First-principles data

When Sr2AuNi2 (space group #71) is calculated with DFT-r2SCAN, the density ρ is 7.493 g/cm³, the avg. NN distance rNN is 2.769 Å, the a is 4.493 Å, the unit-cell edge length b is 5.283 Å, the cell length c is 9.143 Å and the mean Au-site bond distance (CN = 4) is 2.640 Å.
When Cu4Ag4Ge (space group I4/mmm) is calculated with DFT-r2SCAN, the density ρ is 9.487 g/cm³, the avg. NN distance rNN is 2.617 Å, the a is 8.237 Å, the cell length c is 3.913 Å, the average distance between Cu and its 12 nearest neighbours is 2.718 Å and the average distance between Ag and its 12 nearest neighbours is 2.776 Å.
We ran DFT-r2SCAN on delafossite CuCoO2 and found that its density ρ is 6.530 g/cm³, its avg. NN distance rNN is 1.860 Å, its a is 2.835 Å and its cell length c is 16.93 Å. As measured, CuCoO2 (R-3m) has a = 2.85, c = 16.92 Å (3-layer polytype, powder).
We ran DFT-r2SCAN on MnCo (space group Pm-3m) (+2.4% biaxial strain in the (110) plane) and found that its density ρ is 7.987 g/cm³, its avg. NN distance rNN is 2.455 Å, its shortest Co–neighbor distance in the first coordination shell is 2.455 Å, its largest Co–ligand distance in the first coordination shell is 2.520 Å and its (110) out-of-plane strain is -1.556 %.
When NbSb (space group #198) is calculated with DFT-r2SCAN, the density ρ is 8.868 g/cm³, the avg. NN distance rNN is 2.771 Å, the a is 5.438 Å and the mean Sb-site bond distance (CN = 13) is 3.123 Å.
We ran DFT-r2SCAN on niobium dioxide (NbO2) (space group #12) and found that its density ρ is 5.251 g/cm³, its avg. NN distance rNN is 1.961 Å, its a is 11.95 Å, its unit-cell edge length b is 4.079 Å, its cell length c is 6.717 Å and its lattice parameter β (conventional cell) is 105.3 degrees. Experiment gives NbO2 (I41/a) a density of 5.9 g/cm³ (single crystal, 293 K).
We ran DFT-HSE06 on Ag2Zn2AlGaS6 (space group P1) and found that its density ρ is 4.177 g/cm³, its avg. NN distance rNN is 2.314 Å, its a is 6.762 Å, its unit-cell edge length b is 6.767 Å, its cell length c is 6.840 Å and its mean S-site bond distance (CN = 4) is 2.399 Å.
When rock salt gallium nitride (-2% uniaxial deformation along [001]) is calculated with DFT-r2SCAN, the density ρ is 7.423 g/cm³, the avg. NN distance rNN is 2.070 Å, the shortest N–neighbor distance in the first coordination shell is 2.070 Å, the largest N–ligand distance in the first coordination shell is 2.127 Å and the mean lateral strain ε_lat is 0.692 %. Experiment gives unstrained GaN (wurtzite, P63mc) a density of 6.1 g/cm³ (300 K).
When RbNa2P (space group #59) is calculated with DFT-HSE06, the density ρ is 2.247 g/cm³, the avg. NN distance rNN is 3.096 Å, the a is 4.956 Å, the unit-cell edge length b is 6.682 Å, the cell length c is 7.249 Å and the mean Rb-site bond distance (CN = 16) is 3.942 Å.
When HfCo2B2 (space group #139) is calculated with DFT-r2SCAN, the density ρ is 10.56 g/cm³, the avg. NN distance rNN is 2.136 Å, the a is 3.437 Å, the cell length c is 8.468 Å and the mean Hf-site bond distance (CN = 16) is 2.675 Å.
We ran DFT-PBEsol on InGaS2 (space group C2/c) and found that its density ρ is 4.436 g/cm³, its avg. NN distance rNN is 2.454 Å, its a is 9.792 Å, its unit-cell edge length b is 7.957 Å, its cell length c is 5.984 Å and its lattice parameter β (conventional cell) is 127.0 degrees.
We ran DFT-r2SCAN on V3TaRu2 (space group #123) and found that its density ρ is 10.54 g/cm³, its avg. NN distance rNN is 2.623 Å, its a is 3.023 Å, its cell length c is 9.242 Å and its mean Ta-site bond distance (CN = 8) is 2.681 Å.